Computed values

Task: estimate the r²SCAN result for Ir2PdNiSi4 [Pm, monoclinic].
Answer: D(E) averaged from about 0.2 eV below to about 0.2 eV above EF 0.220 states/eV per atom

Task: estimate the PBE result for KYF4 [R-3m, rhombohedral].
Answer: calculated smallest valence-to-conduction band gap at the same k-point 7.375 eV

Task: estimate the PBE+D3(BJ) result for BeBr2 [Ibam] (-3.6% uniaxial strain along [001]).
Answer: V/N 25.8 Å³/atom
In the lab, unstrained BeBr2 (Ibam) shows a volume of 26.77 Å³/atom (diffraction).

Q: What does PBEsol give for Mo6SnS8 [R-3] (+1.6% uniaxial strain along [0001])?
A: The unit-cell parameter a is 9.006 Å, the unit cell dimension c is 11.51 Å, the ρ_calc is 5.857 g cm⁻³, the average distance from each atom to its closest neighbor is 2.424 Å, the minimum first-shell coordination distance d_min of Mo is 2.383 Å and the first-shell Mo bond distance (max.) is 2.762 Å.
As measured, unstrained Mo6SnS8 (R-3) has a = 9.181, c = 11.363 Å (diffraction).

Task: estimate the PBE result for MnFe2Co2Ni7 [Amm2, orthorhombic] ((001)-plane biaxial strain: -3.6%).
Answer: D(E) averaged from about 0.4 eV below to about 0.4 eV above EF 0.814 states/eV per atom, degree of spin polarisation around EF -27.32 % and largest on-site spin moment 3.205 μ_B

Q: What does HSE06 give for an ultrathin sheet of ScInS3 (same cell size and shape as ScInSe3) (remark: doubtful)?
A: The EA is 4.33 eV.

Task: estimate the HSE06@PBE result for PbSrZrSnO6 [P4/mmm].
Answer: calculated band-gap energy 3.63 eV

Task: estimate the LDA result for ordered In0.5Ga0.5P0.5Sb0.5 [Pmm2, orthorhombic] ((001)-plane biaxial strain: -1%).
Answer: lowest zone-center optical phonon frequency (negative if imaginary) 46.07 1/cm